Simulation summary

| compound | symmetry | system | theory | remark | result | measured |
|---|---|---|---|---|---|---|
| Fe3Sn(110) slab | No. 225 | thickness t = 4.2 Å | r2SCAN | doubtful: it includes the strain energy of another functional's geometry | surface energy σ 1.3 J m⁻² | - |
| AgBiPCl | - | nanosheet, at an in-plane biaxial strain of +1% | HSE06 | doubtful | electron affinity (EA) 3.7 eV | - |
| HfZr2TiN4 | No. 25 | neutral N vacancy (site 3 of 4), periodic cell with 32 atoms | PBEsol | - | N(E) within ~0.4 eV of E_F 0.368 states/eV per atom | - |
| WMoSTe3 | No. 156 | P on the S site, 1 out of 4 | rev-vdW-DF2 | - | calculated energy separation between the highest filled and lowest empty states 0.000 eV | - |
| WSeTe | No. 164 | nanosheet, 2 ML | LDA | - | effective mass of electrons 0.31 m0 | - |
| In2GaN3 | No. 156 | neutral N vacancy (site 3 of 6), pure-element reservoirs, 36-atom supercell | PET-OMat-S (machine-learned potential) | - | defect formation energy 1.9 eV | - |
| TaSnS4 | No. 10 | - | r²SCAN+D3(BJ) | - | length of lattice vector a 5.777 Å; lattice parameter b 3.530 Å; unit-cell edge length c 6.451 Å; mass density 5.401 g/cm3; average nearest-neighbor distance 2.484 Å; conventional-cell β 90.93 deg | - |
| ZnCl2 | Pna21 | - | PBEsol | - | length of lattice vector a 6.381 Å; lattice parameter b 7.813 Å; unit-cell edge length c 6.102 Å; mass density 2.975 g/cm3; average nearest-neighbor distance 2.264 Å; shortest interatomic distance d_min 2.263 Å | a = 6.443, b = 7.693, c = 6.125 Å (X-ray diffraction, on the paper's own axes), density = 2.98 g/cm³ (δ, calculated from lattice parameters) |
| bcc indium | - | - | PBE | - | length of lattice vector a 3.812 Å | - |
| In3P2As | No. 156 | neutral As vacancy, periodic cell with 24 atoms | HSE06 | - | calculated largest energy gap near the Fermi level 0.466 eV; calculated energy separation between the highest filled and lowest empty states 0.000 eV | - |
| Bi3SbTe6 | - | neutral Te vacancy (site 4 of 6) in a sheet, pure-element reservoirs, 20-atom supercell | optB88-vdW | doubtful: it includes the strain energy of another functional's geometry | defect formation energy 1.9 eV | - |
| Ga2NP | P3m1 | S substituting for N, under -2% of biaxial strain in the (0001) plane, 25% S | PBE | - | length of lattice vector a 3.484 Å; unit-cell edge length c 6.129 Å; doped-site bond distance d_avg, averaged over the 4 nearest neighbours 2.397 Å; lattice volume change on a per-atom basis 2.929 % | - |
| ThNi | - | (100)-oriented film, thickness of about 14 Å, with substitution of the outermost Th by Zr | PBEsol | - | work function Φ 3.2 eV | - |
| W3S4Se2 | Cm | - | GLLB-SC | - | calculated minimum direct band gap 1.817 eV | - |
| NiPd | No. 99 | Ag on the Pd site (site 2 of 3), doped with 16.7% silver | PBEsol | - | length of lattice vector a 2.675 Å; unit-cell edge length c 10.66 Å; doped-site bond distance d_avg, averaged over the 12 nearest neighbours 2.701 Å; lattice volume change on a per-atom basis 1.171 % | - |
| tetragonal indium monotelluride(101) slab | - | thickness t = 8.3 Å | rev-vdW-DF2 | doubtful: it includes the strain energy of another functional's geometry | surface energy σ 0.5 J m⁻² | - |